First-principles data

[DFT (PBEsol)] In3SbTe2 [Immm, No. 71], under 0.5 GPa: volume = 28.2 Å3/atom
[DFT (PBEsol)] K2ZrF6 [P-31m, No. 162]: volume = 18.1 Å3/atom [measured: K2ZrF6 (Cmcm): volume = 14.46 Å³/atom (diffraction)]
[MACE-MPA-0 (machine-learned potential)] VCr3S6 [R-3, No. 148] (remark: not the ground state): volume = 17.8 Å3/atom
[MACE-MPA-0 (machine-learned potential)] TaZrV2N4 [Pmm2, No. 25]: volume = 10.3 Å3/atom
[r2SCAN meta-GGA] Rb2LiAlF6 [P-3m1, No. 164]: volume = 14.6 Å3/atom
[PET-MAD-S 1.6 (machine-learned potential)] RbZn5 [P6/mmm, No. 191]: volume = 19.8 Å3/atom
[DFT (PBEsol)] TaTiPd2Cu2Al2 [P-4m2]: volume = 14.3 Å3/atom
[HSE06+D3(BJ)] ZrSn2Se6 [R-3, No. 148]: volume = 24.8 Å3/atom